We ran DFT (PBE) on the PbS3Sn4Te2 (11-20) surface (R3m) (4.3 Å film) and found that its electron affinity χ is 3.46 eV.
We ran DFT (PBE) on the GeSi (11-20) surface (R3m) (6.0 Å film, hydrogen-capped) and found that its electron affinity χ is 3.30 eV.
We ran r2SCAN+rVV10 on a sheet of ZrNCl (R-3m) (1 layer) and found that its electron affinity χ is 4.74 eV.
In experiments on CuGaSe2 (I-42d), the electron affinity is 4 eV. We ran DFT (PBEsol) on the chalcopyrite CuGaSe2 (110) surface (13.8 Å film) and found that its electron affinity χ is 4.25 eV.
When a nanosheet of Hf2S8TiZr is calculated with DFT (PBEsol), the electron affinity χ is 5.52 eV.
We ran DFT (PBEsol) on the wurtzite BP (10-10) surface (11.0 Å film) and found that its electron affinity χ is 4.54 eV.
We ran HSE06 hybrid DFT on a nanosheet of BiBr5ISb (remark: doubtful) and found that its electron affinity χ is 4.22 eV.
We ran HSE06@PBE on the CdSeTeZn (11-20) surface (R3m) (6.4 Å film) and found that its electron affinity χ is 3.65 eV.
When the AsLi3 (11-20) surface (P6/mmm) (6.8 Å film) is calculated with HSE06@PBE, the electron affinity χ is 3.16 eV.
As measured, GaSe (phase not stated) has an electron affinity of 3.35 eV. When a nanosheet of beta-GaSe (P63/mmc) (1 layer) is calculated with PBE+D3, the electron affinity χ is 3.58 eV.
When a nanosheet of MoSeTe (P3m1) (1 layer) is calculated with rev-vdW-DF2 (remark: doubtful), the electron affinity χ is 4.39 eV.
As measured, GeSe (Pnma) has an electron affinity of 4.27 eV (ionisation energy less the band gap). We ran rev-vdW-DF2 on a nanosheet of α-GeSe (Pnma) (2 layers) and found that its electron affinity χ is 3.72 eV.
We ran rSCAN on the (11-20) surface of Al2PAs (R3m) (9.9 Å film) and found that its electron affinity χ is 4.68 eV.
When a nanosheet of 6R-I2Pb (R-3m) (2 layers) is calculated with DFT-LDA, the electron affinity χ is 3.97 eV.
We ran DFT-LDA on the Cd2O4Si (010) surface (Pbam) (14.6 Å film) and found that its electron affinity χ is 4.74 eV.
When the (100) surface of lautite (CuAsS) (Pnma) (22.9 Å film) is calculated with r2SCAN meta-GGA, the electron affinity χ is 4.31 eV.
When a nanosheet of HfSe4Zr (C2/m) (2 layers) is calculated with DFT (PBEsol), the electron affinity χ is 5.21 eV.
We ran PW91 on the wolframite-type MnO4W (001) surface (5.0 Å film) and found that its electron affinity χ is 4.15 eV.
When a nanosheet of Mo3SSe3Te2 is calculated with HSE06@PBE (remark: doubtful), the electron affinity χ is 3.23 eV.
When a sheet of Mg2Sb2SeS5 is calculated with r2SCAN meta-GGA (remark: doubtful), the electron affinity χ is 4.94 eV.
When the Pb4Se5Sn (110) surface (I4/mmm) (12.1 Å film) is calculated with DFT-LDA, the electron affinity χ is 3.93 eV.
When the (11-20) surface of Sr2CaF6 (P-3m1) (7.9 Å film) is calculated with DFT-LDA, the electron affinity χ is 1.16 eV.
When a (110)-cut slab of InSb (about 9 Å thick, with As for the outermost Sb) is calculated with DFT (PBEsol), the electron affinity χ is 4.09 eV.
When the ilmenite-type MgO3Sn (11-20) surface (10.7 Å film) is calculated with r2SCAN+D3(BJ)-ATM, the electron affinity χ is 5.07 eV.